[DFT-PBE] GaAl3N4 (P-43m): lattice constant a = 4.437 Å, density = 3.929 g/cm³, mean distance to the nearest neighbour = 1.914 Å
[DFT-PBEsol] La3Ni4Si4 (Immm), -0.5% biaxial strain in the (001) plane: lattice constant a = 4.051 Å, lattice constant b = 4.124 Å, lattice constant c = 23.50 Å, density = 6.462 g/cm³, mean distance to the nearest neighbour = 2.541 Å, shortest distance from Ni to its first shell of neighbours = 2.326 Å; vs measured: La3Ni4Si4 (Immm): a = 4.13, b = 4.176, c = 23.578 Å (X-ray diffraction, on the paper's own axes)
[DFT-PBEsol] TaNbCN (P3m1): lattice constant a = 3.232 Å, lattice constant c = 5.876 Å, density = 9.366 g/cm³, mean distance to the nearest neighbour = 2.028 Å, shortest distance from C to its first shell of neighbours = 2.025 Å, longest distance from C to its first shell of neighbours = 2.078 Å
[DFT-PBEsol] Mn2IrBa3O9 (R3m), -1.5% biaxial strain in the (0001) plane: lattice constant a = 5.539 Å, lattice constant c = 21.55 Å, density = 7.465 g/cm³, mean distance to the nearest neighbour = 2.086 Å, shortest distance from Ba to its first shell of neighbours = 2.769 Å, longest distance from Ba to its first shell of neighbours = 3.498 Å
[PBE+U] VLi2OF5 (P31): lattice constant a = 4.961 Å, lattice constant c = 13.42 Å
[DFT-PBE] TiPbSb2 (R3m), -1.2% uniaxial strain along [0001]: lattice constant a = 4.653 Å, lattice constant c = 23.38 Å, density = 5.668 g/cm³, mean distance to the nearest neighbour = 2.749 Å, shortest distance from Sb to its first shell of neighbours = 2.610 Å, longest distance from Sb to its first shell of neighbours = 2.741 Å
[PBE+U] Li6SbFe5O12 (C2): lattice constant a = 5.285 Å, lattice constant b = 9.275 Å, lattice constant c = 10.48 Å, β of the conventional cell = 99.90 °
[DFT-PBEsol] Au2S (Pn-3m) (remark: doubtful): lattice constant a = 5.274 Å, mean distance to the nearest neighbour = 2.284 Å, shortest distance from Au to its first shell of neighbours = 2.284 Å, longest distance from Au to its first shell of neighbours = 2.284 Å; vs measured: a = 5.02 Å (Cu2O type, metastable compound)
[DFT-PBEsol] FeMnBr4, free-standing 2D crystal, +2% uniaxial strain in its plane, at right angles to a shortest lattice vector: lattice constant a = 3.695 Å, lattice constant b = 6.606 Å, mean distance to the nearest neighbour = 2.606 Å, height between the outermost atoms = 2.975 Å, shortest distance from Br to its first shell of neighbours = 2.591 Å, longest distance from Br to its first shell of neighbours = 2.676 Å
[PBE+D3(BJ)] ordered In0.5Ga0.5Se (R3m), +1% biaxial strain in the (0001) plane: lattice constant a = 3.932 Å, lattice constant c = 24.18 Å, density = 5.270 g/cm³, mean distance to the nearest neighbour = 2.578 Å, shortest distance from In to its first shell of neighbours = 2.618 Å, longest distance from In to its first shell of neighbours = 2.635 Å
[PBE+D3(BJ)] beta-gallium selenide: lattice constant a = 3.777 Å, lattice constant c = 15.96 Å, density = 5.009 g/cm³, mean distance to the nearest neighbour = 2.467 Å, shortest distance from Ga to its first shell of neighbours = 2.451 Å, longest distance from Ga to its first shell of neighbours = 2.482 Å; vs measured: a = 3.755, c = 15.94 Å (hexagonal), density = 5.03 g/cm³ (hexagonal)
[DFT-PBE] MgZn2-type Ru2Zr, at 4.5 GPa: lattice constant a = 5.142 Å, lattice constant c = 8.518 Å, density = 9.992 g/cm³, mean distance to the nearest neighbour = 2.686 Å, mean distance from the Ru site to its first shell of neighbours = 2.780 Å; vs measured: Ru2Zr (C14, P63/mmc) at ambient pressure: a = 5.14, c = 8.51 Å
[DFT-PBEsol] ordered In0.5Ga0.5As0.75Sb0.25 (Pm): lattice constant a = 5.965 Å, lattice constant b = 4.218 Å, lattice constant c = 8.505 Å, density = 5.553 g/cm³, mean distance to the nearest neighbour = 2.528 Å, β of the conventional cell = 90.09 °
[DFT-PBEsol] In5N2As3 (C2), -0.5% biaxial strain in the (001) plane: lattice constant a = 12.31 Å, lattice constant b = 5.617 Å, lattice constant c = 8.792 Å, density = 6.224 g/cm³, mean distance to the nearest neighbour = 2.313 Å, shortest distance from As to its first shell of neighbours = 2.603 Å
[DFT-PBEsol] NiPtCoFe (Pmmm): lattice constant a = 3.583 Å, lattice constant b = 3.609 Å, lattice constant c = 3.685 Å, density = 12.84 g/cm³, mean distance to the nearest neighbour = 2.543 Å
[DFT-PBE] zinc-blende Sn0.5Ge0.5: lattice constant a = 6.220 Å, density = 5.280 g/cm³, mean distance to the nearest neighbour = 2.694 Å